DFT results

Calculations on As2 Cd1 Si1 [Fdd2] with HSE06 yield a calculated band gap of 1.49 eV. Experimentally, As2 Cd1 Si1 (chalcopyrite, I-42d) has a band gap of 1.55 eV (at Γ).
With HSE06+D3(BJ), we obtain for Bi6 S2 Te7 [C2/m] (under biaxial strain of -1.5% in the (100) plane) a calculated band gap of 0.81 eV.
Calculations on Cr1 O8 Rb1 S2 [P3̄] with mBJ yield a calculated band gap of 4.15 eV.
With HSE06, we obtain for Cu2FeAlO4 [P312] a calculated band gap of 1.53 eV.
With r²SCAN, we obtain for Li2ReI6 [P-31m] (remark: not the ground state) a calculated band gap of 1.19 eV.
Calculations on Co4 Ni1 [I4/mmm] (fixed NiCu₄ cell) with PBEsol yield a calculated band gap of 0.00 eV.
Calculations on C₄₈H₂₀Cl₄ [P1̄] with DD-RSH-CAM yield a calculated band gap of 3.41 eV.
With HSE06, we obtain for ordered LuAs₀.₅Sb₀.₅ [R3̄m] (fixed Y₂AsSb cell) a calculated band gap of 0.00 eV.
Calculations on Se8 Sn3 V1 [P3̄m1] (under biaxial strain of -1.5% in the (0001) plane) with LDA yield a calculated band gap of 0.00 eV.
Calculations on B2 Fe2 Mn1 [P4/mbm] with PBEsol+DMFT yield a calculated band gap of 0.00 eV.
With PBE0-1/3, we obtain for Br1 H1 O1 Sr1 [C2/m] a calculated band gap of 7.13 eV.
Calculations on Ag2 Cu2 Ir2 Ni1 [P1] (P1 atomic arrangement with 68% mixed pairs) with HSE12s yield a calculated band gap of 0.00 eV.
With HSE06, we obtain for Cr1 Mg2 N4 Ta1 [P2/m] (-0.75% [100] uniaxial strain) a calculated band gap of 1.62 eV.
With HSE06, we obtain for Fe3 Mn1 Ni8 [Fmmm] (sheared by +3% between the [001] and [010] axes) a calculated band gap of 0.00 eV.
Calculations on Mn2 Mo1 N1 [R3̄m] with N12 (remark: not the ground state) yield a calculated band gap of 0.00 eV.
With HSE06, we obtain for Si4AsN3O2 [P1] (P1 order with 46% unlike pairs) a calculated band gap of 4.38 eV.
With HSE06, we obtain for Ca1 O4 W1 [I4₁/a] (sheared by +2.25% between the [110] and [001] axes) a calculated band gap of 5.59 eV.
With HISS, we obtain for Zn3NbAu4 [P4/mmm] a calculated band gap of 0.00 eV.
Calculations on Au1 Cs1 Se2 Te1 [C2/c] with OFR2 yield a calculated band gap of 0.91 eV.
With HSE06, we obtain for orthoenstatite-type MgGeO₃ a calculated band gap of 5.03 eV. When it is measured, the optical gap is 5.68 eV (polycrystal, 295 K, diffuse reflectance).
Calculations on Mg2MoInO6 [R3] (+1% biaxial strain in the (0001) plane) with HSE06 yield a calculated band gap of 0.00 eV.
Calculations on Ni1 O4 Sr3 [Pm3̄m] (fixed Sr₃PbO₄ cell) with HSE06 yield a calculated band gap of 2.03 eV.
Calculations on La2Y2PtCu3 [Cm] with HSE06 yield a calculated band gap of 0.00 eV.
Calculations on Cd1 K2 Pb1 [Cmcm] with HSE06 yield a calculated band gap of 0.22 eV.
Calculations on As1 Li1 Mn1 [P4/nmm] with PBEsol (remark: not the ground state) yield a calculated band gap of 0.00 eV.
Calculations on YInCu2O2Se2 [P4mm] with PBEsol yield a calculated band gap of 0.00 eV.
With HSE06, we obtain for Co2 Cu1 Ti3 [P4/mmm] (sheared by +0.75% between the [001] and [100] axes) a calculated band gap of 0.00 eV.
With rMS-RPBEl, we obtain for TaPtCoZn [F-43m] (remark: not the ground state) a calculated band gap of 0.00 eV.
With PBE0-1/3, we obtain for ordered PbS₀.₅Te₀.₅ [Pmc2₁] a calculated band gap of 1.18 eV.
Calculations on MgZrPd2 [P4/mmm] with TM yield a calculated band gap of 0.00 eV.
With MS0, we obtain for K1 Nb2 O6 Rb1 [Amm2] a calculated band gap of 2.90 eV.
With HSE06, we obtain for S1 Se2 Zn3 [P3m1] a calculated band gap of 2.50 eV.